Calculated properties

Formula; Space group; System; measured; Functional; Remark; Result
orthorhombic V2CSi; Pmmn; under 3 GPa; -; r2SCAN+SOC; -; density of states within about 0.2 eV of the Fermi level 0.642 states/eV per atom
orthorhombic VWO5; Pmn21; biaxial ε∥ = +2.4%, (001) plane; -; PBEsol; -; magnetic moment 0.12 μB/atom
ZrAsBr; -; sheet, +4% biaxial strain in its plane; -; PBE; -; "energy relative to the unstrained cell 23.27 meV/atom; mean in-plane stress, positive in tension 2.084 N/m"
orthorhombic Na2O (sodium oxide); Pnma; -; Na2O (Fm-3m): volume = 14.25 Å³/atom (diffraction); PBE; -; volume 13.7 Å³/atom
tetragonal barium titanate; -; -; a = 3.996, c = 4.029 Å (powder XRD), density = 6 g/cm³ (300 K); PBEsol; -; "lattice constant a 3.959 Å; lattice constant c 4.036 Å; density 6.120 g/cm³; mean distance to the nearest neighbour 2.089 Å; longest distance from O to its first shell of neighbours 1.984 Å"
orthorhombic ordered W0.25Mo0.75Te2; Pmm2; uniaxial strain ε = +1% along [100]; -; HSE06@PBE; -; theoretical smallest direct gap 1.320 eV
tetragonal MoNi; P4/mmm; +1.6% equibiaxial strain in (001), other strain components zero; -; rSCAN; -; "density of states within about 0.2 eV of the Fermi level 0.987 states/eV per atom; mean Fermi velocity 4.020 10⁵ m/s"
rhombohedral AsI3 (arsenic triiodide); R-3; uniaxial strain ε = +0.8% along [1-100]; -; HSE06@PBE; -; theoretical smallest direct gap 2.895 eV
trigonal Mg3SSeTe; P3m1; under 0.5 GPa; -; PET-MAD-S 1.6+D3(BJ) (machine-learned potential); -; volume 26.5 Å³/atom
Ba2LaCu3O7; Pmmm; +1.6% biaxial strain in the (001) plane; Ba2LaCu3O7 (Pmmm): a = 3.897, b = 3.934, c = 11.791 Å (X-ray powder diffraction, on the paper's own axes); PBEsol; -; "lattice constant a 3.919 Å; lattice constant b 3.970 Å; lattice constant c 11.48 Å; density 6.657 g/cm³; mean distance to the nearest neighbour 2.117 Å; shortest distance from O to its first shell of neighbours 1.845 Å"
GeI2 (germanium diiodide); -; two-dimensional (2D) nanosheet; -; HSE06; -; ionization potential 6.20 eV
hexagonal Ti3Ni3Ge2Si; P-6; -; -; optB88-vdW; -; density of states within about 0.2 eV of the Fermi level 0.641 states/eV per atom
WReSe2Te2; P3m1; -; -; LDA; doubtful: it includes the strain energy of another functional's geometry; formation energy -0.10 eV/atom
monoclinic TiRu3O8; C2/m; uniaxial strain ε = -3% along [001]; -; PBE; -; density of states within about 0.4 eV of the Fermi level 0.712 states/eV per atom
Al3InAs4; P-43m; -; -; r2SCAN; without LO-TO splitting; highest zone-center phonon 368 cm-1
ScPdSb; F-43m; on the lattice of ScNiSb; -; PET-OMAD-S (machine-learned potential); -; bulk modulus 185 GPa
hexagonal Zr10Al3Sb3; P-62m; -; -; PBEsol; -; density of states within about 0.4 eV of the Fermi level 0.655 states/eV per atom
tetragonal GeWO5; I4mm; under 20 GPa; -; HSE06; -; theoretical smallest direct gap 3.944 eV
rock-salt NbC; Fm-3m; +1.6% biaxial strain in the (001) plane; unstrained NbC (Fm-3m): zone-centre TO phonon = 17 THz (zone-centre optical mode, TO and LO not distinguished); PBEsol; without LO-TO splitting; highest zone-center phonon 559 cm-1
monoclinic Cd4SnS6; Cc; -; -; PET-OMat-S+D3(BJ) (machine-learned potential); -; lowest optical phonon at the zone centre (negative if imaginary) 30.70 cm⁻¹
monoclinic W4As3Te2I3; Pm; at the lattice parameters of W4As3Te2Br3; -; PBE+D3(BJ); -; mean distance to the nearest neighbour 2.621 Å
trigonal ordered CuIn0.5Al0.5O2; P-3m1; -; -; LDA; -; formation energy -1.81 eV/atom
hexagonal GdInPb; P63/mmc; -; -; PBE; -; largest spin moment on one atom 6.775 μB
tetragonal ordered Si0.5Ge0.5; I-4m2; at the lattice parameters of SiSn; -; LDA; -; "density of states within about 0.2 eV of the Fermi level 0.455 states/eV per atom; mean Fermi velocity 11.72 10⁵ m/s"
ScNbP2I2; P2/m; -; -; PBE+D3(BJ); -; mean distance from the Sc site to its 4 nearest neighbours 2.576 Å
InGaTe2; -; sheet; -; MS2; doubtful; electron affinity 3.91 eV
Hf3TiSe8; C2/m; +3% shear strain between [100] and [010]; -; r2SCAN+D3(BJ); -; "energy relative to the unstrained cell 0.869 meV/atom; shear stress 0.393 GPa"
monoclinic LaScSi2O7; C2; under 8 GPa; -; PBE0; -; theoretical band gap 7.56 eV
orthorhombic La2NiO4; Fmmm; +2.4% equibiaxial strain in (110), other strain components zero; -; PET-OMat-S (machine-learned potential); -; "energy relative to the unstrained cell 15.64 meV/atom; mean in-plane stress, positive in tension 7.186 GPa"
CdHg3Br8; P-42m; -; -; LDA; -; theoretical band gap 1.30 eV
TaNbSe3; P21/m; -; -; PET-OMAD-S (machine-learned potential); -; volume 19.6 Å³/atom
tetragonal SrPbHf2O6; P4/mmm; -; -; PBE; -; theoretical band gap 3.34 eV